{"compound": "NaTlNiO2", "space_group": "P21/c", "method": "r²SCAN", "largest spin moment on one atom [μB]": 1.560}
{"compound": "N₂SiZn", "space_group": "P3m1", "system": "+3.6% equibiaxial strain in (0001)", "method": "PBE0@PBE", "computed smallest direct gap [eV]": 2.541}
{"compound": "Ga4As3Bi", "space_group": "Pmm2", "system": "at 6 GPa", "method": "GFN1-xTB (tight binding)", "volume [Å³/atom]": 24.6}
{"compound": "C₂SiV", "space_group": "P6₃mc", "method": "r²SCAN", "density of states at the Fermi level [states/eV per atom]": 0.500}
{"compound": "2H-CuGaO2", "space_group": "P63/mmc", "method": "GW (G0W0 from PBE)", "computed band gap [eV]": 2.31, "expt.": "CuGaO2 (delafossite): optical gap = 3.6 eV (direct absorption edge)"}
{"compound": "Al₂InLa₂Sb", "space_group": "Imm2", "system": "(001) biaxial strain, ε∥ = -3%, ε⊥ = 0", "method": "PET-OMat-S (machine-learned potential)", "energy relative to the unstrained cell [meV/atom]": 20.34, "mean in-plane stress, positive in tension [GPa]": -4.339}
{"compound": "cubic O₂Zr", "method": "PBE", "remark": "doubtful", "elastic constant C11 [GPa]": 519.9, "elastic constant C12 [GPa]": 93.85, "Poisson's ratio (Hill average)": 0.310, "longitudinal speed of sound in a polycrystal [km/s]": 7.817, "expt.": "C11 = 410 GPa (cubic, single crystal, Y2O3-stabilised, 4-20 wt% Y2O3), C12 = 110 GPa (cubic, single crystal), Poisson's ratio = 0.31 (cubic, 298 K); O2Zr (phase not stated): longitudinal speed of sound = 7020 m/s (ceramic, sample density 5.70 g/cm3)"}
{"compound": "MnTe", "space_group": "I-4m2", "method": "CHGNet 0.3.0 (machine-learned potential)", "remark": "doubtful", "volume [Å³/atom]": 32.6, "expt.": "MnTe (P63/mmc): volume = 24.89 Å³/atom (diffraction)"}
{"compound": "C₂N₂TaW₃", "space_group": "Pmm2", "system": "(001) biaxial strain, ε∥ = +2%, ε⊥ = 0", "method": "PBEsol", "mean distance to the nearest neighbour [Å]": 2.204, "shortest distance from N to its first shell of neighbours [Å]": 2.196, "longest distance from N to its first shell of neighbours [Å]": 2.246}
{"compound": "W3Hf5Si6Ge2", "space_group": "Pmm2", "system": "+1.2% uniaxial strain along [010]", "method": "PBEsol", "lattice constant a [Å]": 3.188, "lattice constant b [Å]": 8.202, "lattice constant c [Å]": 10.09, "density [g/cm³]": 11.06, "mean distance to the nearest neighbour [Å]": 2.647, "shortest distance from Ge to its first shell of neighbours [Å]": 2.609}
{"compound": "AlIn₅P₆", "space_group": "P3m1", "method": "PBE", "lowest optical phonon at the zone centre (negative if imaginary) [cm⁻¹]": 37.30}
{"compound": "PbSrTi2O6", "space_group": "P4/mmm", "system": "on the lattice of BaSrTi2O6", "method": "PBE", "remark": "without LO-TO splitting", "highest zone-center phonon frequency [cm-1]": 663}
{"compound": "chalcopyrite InLiTe₂", "system": "(001) biaxial strain, ε∥ = +4.5%, ε⊥ = 0", "method": "PBE", "computed band gap [eV]": 1.23, "expt.": "unstrained InLiTe2 (tetragonal, I-42d): band gap = 1.5 eV (direct)"}
{"compound": "Ge₂MnTe₄", "system": "sheet", "method": "LDA", "density of states within about 0.2 eV of the Fermi level [states/eV per atom]": 0.464, "spin polarisation near the Fermi level [%]": -60.01, "largest spin moment on one atom [μB]": 2.594}
{"compound": "Ba2H3NO6", "space_group": "P-62m", "method": "PBE+D4", "remark": "doubtful", "hole mass (harmonic mean over directions) [m_e]": 1.494}
{"compound": "C₂SiTa", "space_group": "P6₃mc", "system": "(0001) biaxial strain, ε∥ = +3.6%, ε⊥ = 0", "method": "SevenNet-0 (machine-learned potential)", "remark": "doubtful: it relaxed to a cell whose proportions differ from the given one's by over 8%", "energy relative to the unstrained cell [meV/atom]": 38.45, "mean in-plane stress, positive in tension [GPa]": 13.38}
{"compound": "CoMnY", "space_group": "Imma", "system": "-2% equibiaxial strain in (001)", "method": "MACE-MPA-0 (machine-learned potential)", "volume [Å³/atom]": 16.1}
{"compound": "SiGe5", "space_group": "I-4m2", "method": "GFN1-xTB (tight binding)", "remark": "without LO-TO splitting", "highest zone-center phonon frequency [cm-1]": 315}
{"compound": "ordered Hf₀.₅Zr₀.₅N", "space_group": "P4mm", "system": "-2% equibiaxial strain in (001)", "method": "PBEsol", "lattice constant a [Å]": 3.128, "lattice constant c [Å]": 13.71, "density [g/cm³]": 11.05, "mean distance to the nearest neighbour [Å]": 2.212, "shortest distance from Zr to its first shell of neighbours [Å]": 2.212, "longest distance from Zr to its first shell of neighbours [Å]": 2.329}
{"compound": "C₂HfTa", "space_group": "R3̄m", "system": "-1% equibiaxial strain in (0001)", "method": "PBE", "lattice constant a [Å]": 3.191, "lattice constant c [Å]": 31.77, "density [g/cm³]": 13.64, "mean distance to the nearest neighbour [Å]": 2.257, "shortest distance from Hf to its first shell of neighbours [Å]": 2.284, "longest distance from Hf to its first shell of neighbours [Å]": 2.307, "expt.": "unstrained Ta0.5Hf0.5C (alloy, rock salt, Fm-3m): density = 13.6 g/cm³ (X-ray diffraction)"}
{"compound": "AlCu", "space_group": "P-6m2", "method": "vdW-DF2", "density of states within about 0.2 eV of the Fermi level [states/eV per atom]": 0.274}
{"compound": "Cl₃Mn", "space_group": "R3", "method": "rVV10", "net magnetic moment [μB/atom]": 0.25}
{"compound": "FeNbSb half-Heusler", "method": "PBE+U", "remark": "without LO-TO splitting", "highest zone-center phonon frequency [cm-1]": 254}
{"compound": "Cl₃Sc", "system": "sheet", "method": "SevenNet-0 (machine-learned potential)", "formation energy [eV/atom]": -2.25}
{"compound": "Zr4Al3C6", "space_group": "P63/mmc", "method": "PBEsol", "lattice constant a [Å]": 3.332, "lattice constant c [Å]": 32.82, "density [g/cm³]": 5.449, "mean distance to the nearest neighbour [Å]": 2.162, "shortest distance from Al to its first shell of neighbours [Å]": 1.924, "longest distance from Al to its first shell of neighbours [Å]": 2.046}
{"compound": "AsCs₃I₉Sb", "space_group": "P3m1", "method": "PET-OMat-S (machine-learned potential)", "formation energy [eV/atom]": -1.00}
{"compound": "InI", "system": "sheet, +1.6% biaxial strain in its plane", "method": "r²SCAN", "electron affinity [eV]": 2.61}
{"compound": "BiSbTe₃", "system": "sheet, biaxial strain ε∥ = +0.8%", "method": "PBE0@PBE", "remark": "doubtful", "electron affinity [eV]": 3.97}
{"compound": "MoN₂Zr", "space_group": "P6̄m2", "system": "+0.5% equibiaxial strain in (0001)", "method": "PBEsol", "density of states within about 0.2 eV of the Fermi level [states/eV per atom]": 0.425, "mean Fermi velocity [10⁵ m/s]": 4.621, "energy relative to the unstrained cell [meV/atom]": 1.071, "mean in-plane stress, positive in tension [GPa]": 2.665}
{"compound": "FeMnNiPd", "space_group": "Pmmm", "method": "PBE", "net magnetic moment [μB/atom]": 1.86}
{"compound": "cubic InN", "method": "SCAN", "computed band gap [eV]": 0.00, "expt.": "band gap = 0.61 eV (zincblende, direct)"}
{"compound": "Ge₂NbO₈Zr", "space_group": "P4̄m2", "system": "at a pressure of 4.5 GPa", "method": "PBE", "remark": "doubtful", "density of states within about 0.4 eV of the Fermi level [states/eV per atom]": 0.175}